As measured, SrTe (Fm-3m) has an electron affinity of 2.4 eV (temperature dependence of conductivity and thermionic emission). With r2SCAN+rVV10, we obtain for the (111) CsCl-type SrTe surface (space group Pm-3m) an EA (semi-local DFT) of 2.68 eV and a semilocal IP of 3.52 eV.
With r2SCAN+rVV10, we obtain for the (001) GaCl surface (space group C2/m) an EA (semi-local DFT) of 4.11 eV and a semilocal IP of 4.82 eV.
Calculations on the (110) ZnBa3ON2 surface (space group P4/mmm) with r2SCAN+rVV10 yield an EA (semi-local DFT) of 2.14 eV and a semilocal IP of 2.73 eV.
Calculations on the (001) LaOI surface (space group P4/nmm) with r2SCAN+rVV10 yield an EA (semi-local DFT) of 2.97 eV and a semilocal IP of 6.58 eV.
Calculations on the (001) surface of RbInCl2F2 (space group P4/mmm) with r2SCAN+rVV10 yield an EA (semi-local DFT) of 3.50 eV and a semilocal IP of 7.58 eV.
In experiments on Ge (Fd-3m), the ionisation energy is 4.8 eV (photoelectric threshold). In experiments on Ge (diamond, Fd-3m), the electron affinity is 4.13 eV (298 K). Calculations on the (10-11) 4H-Ge surface with r2SCAN+rVV10 yield an EA (semi-local DFT) of 4.26 eV and a semilocal IP of 4.54 eV.
With r2SCAN+rVV10, we obtain for the (001) BiAgO2 surface (space group P2_1/m) an EA (semi-local DFT) of 3.60 eV and a semilocal IP of 5.06 eV.
With r2SCAN+rVV10, we obtain for the (100) defect chalcopyrite In2HgSe4 surface an EA (semi-local DFT) of 5.29 eV and a semilocal IP of 6.31 eV.